Computed values

[MACE-MPA-0 (machine-learned potential)] ordered Mg2Ge0.5Si0.5O4 [F-43m, No. 216]: longitudinal sound speed in the polycrystalline material = 8.761 km s⁻¹, polycrystalline shear wave velocity = 5.148 km s⁻¹, θ_D^el = 784.8 K
[PBEsol] KNaGeF6 [F-43m], -1.5% biaxial strain in the (001) plane, other dimensions held (remark: without LO-TO splitting): top zone-centre optical mode = 609 cm^-1
[PBEsol] SnTi2O6 [C2, No. 5], +1.5% biaxial strain in the (001) plane, other dimensions held: E_strain = 0.553 meV/atom, mean biaxial stress (tension positive) = 0.334 GPa
[r2SCAN+rVV10] Ge2BiInS5 [P3m1, No. 156]: formation energy per atom = -0.44 eV/atom
[r2SCAN+D3(BJ)] CdGeNBi [P3m1, No. 156]: calculated E_gap = 0.00 eV
[PBEsol] 2H-AlN, +2.4% uniaxial strain along [0001], other dimensions held: E_strain = 6.555 meV/atom, uniaxial stress σ (positive in tension) = 8.526 GPa
[PBEsol] CaBr2 [Pnnm, No. 58], on the lattice of CaCl2: hole effective mass m_h* harmonically averaged over directions = 0.773 m_e
[PBEsol] VTaCSi [R3m, No. 160]: N(E) within ~0.2 eV of E_F = 0.893 states/eV per atom, avg. Fermi velocity v_F = 3.496 10⁵ m/s
[LDA] ordered Ti0.5Hf0.5Si [Pmmm, No. 47]: N(E) within ~0.2 eV of E_F = 0.484 states/eV per atom, avg. Fermi velocity v_F = 4.788 10⁵ m/s
[PBEsol] CaZnO2 [R-3m, No. 166], R3m order with 50% unlike pairs: relative energy taking the R-3m atomic ordering with 25% unlike-species pairs as zero = -12.09 meV/atom
[LDA (VWN)] GeSi3C3Sn [P3m1], at 3 GPa: N(E) within ~0.2 eV of E_F = 0.229 states/eV per atom
[PBEsol] Pb2Ti2P3F3 [Pmmm, No. 47]: average volume per atom = 17.3 A^3/atom
[revTPSS] C15b MgCu4Sn (remark: doubtful): N(E) within ~0.2 eV of E_F = 0.152 states/eV per atom
[PBEsol] ordered Hf0.75Zr0.25O2 [P-4m2, No. 115], -0.75% biaxial strain in the (100) plane: c lattice constant = 10.21 Å, theoretical density = 9.699 g cm⁻³, average nearest-neighbor distance = 2.062 Å, shortest Zr nearest-neighbour distance = 2.066 Å, maximum distance from Zr to its first-shell neighbors = 2.078 Å, perpendicular strain ε_⊥ along the (100) normal = 0.599 %
[r2SCAN+D3(BJ)] Zr3SnO8 [Immm, No. 71]: calculated E_gap = 3.25 eV
[WC] SrMgSi [P4/nmm, No. 129]: formation energy per atom = -0.43 eV/atom
[GW (G0W0 from PBE)] HP3-SiS2: calculated E_gap = 4.11 eV
[PET-OMAD-S (machine-learned potential)] WTeO6 [P4mm, No. 99]: average volume per atom = 14.3 A^3/atom
[MACE-MPA-0 (machine-learned potential)] cubic CoO [Fm-3m, No. 225] (remark: not the ground state): bulk modulus K = 147 GPa [experiment: bulk modulus 180 GPa (in the paramagnetic phase)]
[HSE06@PBE] Mg6CdZnO8 [Cmmm]: calculated minimum vertical band gap = 3.845 eV
[PBEsol] Mo5RuAl2 [P-4m2, No. 115], -1.6% biaxial strain in the (110) plane (remark: doubtful): N(E) within ~0.2 eV of E_F = 0.579 states/eV per atom
[PBEsol] VTiC2 [P-6m2]: N(E) within ~0.2 eV of E_F = 0.437 states/eV per atom, avg. Fermi velocity v_F = 4.621 10⁵ m/s
[r²SCAN] TaWC2 [P4/mmm], +2.4% biaxial strain in the (100) plane: N(E) within ~0.2 eV of E_F = 0.416 states/eV per atom, avg. Fermi velocity v_F = 8.027 10⁵ m/s, mean biaxial stress (tension positive) = 14.99 GPa
[PBEsol] ScRuGe2 [Fm-3m]: calculated E_gap = 0.00 eV
[PBEsol] NiCoB2 [P21/m, No. 11]: calculated E_gap = 0.00 eV
[PET-MAD-S 1.6 (machine-learned potential)] ordered PtGe0.5Si0.5 [Pmc21, No. 26], +2.4% uniaxial strain along [001]: E_strain = 2.811 meV/atom, uniaxial stress σ (positive in tension) = 2.366 GPa
[PBEsol] Y2Mn2S7 [Fd-3m, No. 227], spins ferromagnetic: lattice parameter a = 11.92 Å, theoretical density = 4.014 g cm⁻³, average nearest-neighbor distance = 2.391 Å
[PBEsol] Ti2Ag [I4/mmm]: N(E) within ~0.2 eV of E_F = 0.704 states/eV per atom, avg. Fermi velocity v_F = 3.377 10⁵ m/s
[r²SCAN] Pb3WO5BrCl [Cmcm], -2% biaxial strain in the (010) plane: calculated minimum vertical band gap = 2.977 eV
[PBEsol] CoRu3GeSi3 [Pm, No. 6]: formation energy per atom = -0.51 eV/atom
[PET-OMAD-S (machine-learned potential)] MgPb3S2Se2 [Cm]: lowest zone-center optical phonon frequency (negative if imaginary) = 44.46 cm^-1
[LDA] Ba3HfZr2O9 [Cmmm, No. 65]: calculated E_gap = 3.18 eV